Calculated properties

compound, symmetry, case, functional, remark, result, lab value
Zr2Nb2CB3, Cmmm, -, PBEsol, -, mean density of states in a window of roughly ±0.2 eV centred on EF 0.253 states/eV per atom; Hill-averaged shear modulus GH 140.9 GPa; Hill-averaged Young's modulus 349.2 GPa; νH 0.239; vL (polycrystal) 7.796 km s⁻¹; polycrystalline transverse sound velocity 4.567 km s⁻¹, -
PbSiS4, I-4, -, PET-OMAD-S (machine-learned potential), -, incompressibility 15 GPa, -
K3NaMoWO8, P3m1, +1% uniaxial strain along [11-20], r2SCAN+D3(BJ)-ATM, -, atomic volume 16.8 Å³/atom, -
LaScGe2, Amm2, -, r2SCAN, -, crystal density 5.819 g/cc; avg. NN distance rNN 2.812 Å; a-axis lattice constant 3.973 Å; length of lattice vector b 4.323 Å; c-axis lattice parameter 10.94 Å; mean bond length between the La site and its 7 nearest neighbours 3.098 Å, -
Cu3Pt, Pmm2, -, r2SCAN, -, formation energy -0.11 eV atom⁻¹, "Cu3Pt (Pm-3m): formation enthalpy -43.19 kJ/mol (powder, direct synthesis calorimetry)"
cubic manganese hexafluorozirconate, -, +1% biaxial strain in the (001) plane, PBE0, -, lowest zone-center optical phonon frequency (negative if imaginary) 44.68 cm^-1, -
BeHg3S2Se2, Fmm2, -2% biaxial strain in the (001) plane, PBEsol, -, strain energy per atom 3.731 meV/atom; average in-plane stress (σxx + σyy)/2 (tensile > 0) -1.293 GPa, -
Zr6CuSi2, P-62m, -, r2SCAN, -, formation energy -0.52 eV atom⁻¹, -
InBAl3N5, R3m, -, PBE0, -, computed electronic band gap 3.00 eV, -
NbVSi, P4/nmm, -, PBEsol, -, room-temperature resistivity 22.4 micro-ohm cm, -
Ga2In2As2PSb, P2, -, LDA, -, atomic volume 25.6 Å³/atom, -
Mg3SSe2, Immm, -1% biaxial strain in the (001) plane, r2SCAN, -, computed minimum direct band gap 2.591 eV, -
hafnium disulfide (HfS2), R-3m, -, HSE06+D3(BJ), -, computed electronic band gap 1.77 eV, HfS2 (P-3m1): band gap 1.9 eV
Ba2LaAsO6, C2/m, -, PBEsol, -, electron effective mass m* 0.55 m_0, -
V8CrW3, C2/m, -, PBEsol, -, Cr–neighbour distance averaged over the 14 closest atoms 2.781 Å; W–neighbour distance averaged over the 14 closest atoms 2.789 Å, -
MgTiIrAl, F-43m, -, SCAN+rVV10, -, formation energy -0.81 eV atom⁻¹, -
MgAg2SiTe4, I-42m, -, PBEsol0, -, computed minimum direct band gap 1.965 eV, -
MgIn2Se4, P-42m, -, r2SCAN, -, lowest zone-center optical phonon frequency (negative if imaginary) 55.97 cm^-1, -
Sr3MgO, Pm-3m, -, HSE06, doubtful, mean density of states in a window of roughly ±0.2 eV centred on EF 0.524 states/eV per atom, -
MnCdCl2, C2/m, -, WC, -, atomic volume 21.5 Å³/atom, -
Cu2AgZn, P4/mmm, -, BLYP, -, atomic volume 14.6 Å³/atom, -
In3BP4, R3m, on the lattice of Ga3BP4, PBEsol, without LO-TO splitting, ω_max(Γ) 821 cm^-1, -
alpha-quartz GeO2, P3121, +0.8% uniaxial strain along [1-100], MACE-MPA-0+D3(BJ) (machine-learned potential), -, atomic volume 13.8 Å³/atom, unstrained GeO2 (P3221): volume 13.53 Å³/atom (diffraction)
Pb2SeTe, P4/nmm, -, LDA, -, computed minimum direct band gap 0.175 eV, "PbSe0.5Te0.5 (alloy, Fm-3m): band gap 0.3 eV (300 K, optical gap)"